First-principles data

Compound  Symmetry  Case  experimental value  Functional  Remark  Result
Pt3Al  I4/mcm  (101) surface, 6.7 Å film  -  EAM (force field)  doubtful  surface energy γ 1.86 J/m²
Ga2Al2P3As  Cm  (010)-oriented surface, t_film = 3.9 Å  -  DFT (r2SCAN)  -  surface energy γ 0.73 J/m²
hexagonal tantalum disilicide  -  -  a = 4.77, c = 6.55 Å, density 9.14 g/cm³ (given as specific gravity)  DFT-PBEsol  -  cell parameter a 4.765 Å; c-axis lattice parameter 6.555 Å; D_calc 9.166 g/cm3; mean nearest-neighbour (NN) spacing 2.566 Å; minimum interatomic distance 2.550 Å
BiAs3Sb4Se6Te6  Pm  -  -  PBEsol+D3(BJ)  doubtful: it includes the strain energy of another functional's geometry  mixing enthalpy with respect to Cm Bi2Sb2Se3Te3 and Cm As2Sb2Se3Te3 13.32 meV/atom
K2PdCl6  Fm-3m  Se substituting for Cl, 1 in 24  -  DFT-PBE  doubtful  total spin magnetic moment of the cell 1 μB; maximum site-projected spin moment 0.577 μB
HfTaNbC3  Imm2  neutral Nb-on-Hf antisite, 30-atom cell, chemical potentials of the pure elements  -  DFT (r2SCAN)  -  formation energy E_f 0.99 eV
HfTaC2  R-3m  (11-20)-oriented surface, t_film = 6.4 Å  -  DFT-PBE  -  workfunction 3.75 eV
alpha-platinum(IV) oxide  P-3m1  -  -  PBE+D3(BJ)  -  volume 11.8 Å3/atom
InGa3Se4  P3m1  neutral Se vacancy (site 2 of 4), 32-atom cell, chemical potentials of the pure elements  -  vdW-DF  doubtful: it includes the strain energy of another functional's geometry  formation energy E_f 2.41 eV
sulvanite Cu3VS4  P-43m  -  -  BLYP  -  enthalpy of formation -0.67 eV atom⁻¹
AlOF (aluminium oxyfluoride)  Pmmn  two-dimensional crystal, 1-layer  -  PBE+D3(BJ)  -  E_vac − E_VBM 7.91 eV
Ga5AlP5N  Cm  -  -  DFT-PBE  doubtful: the gap is so narrow that the bands may be inverted  directionally averaged hole effective mass (harmonic mean) 0.219 mₑ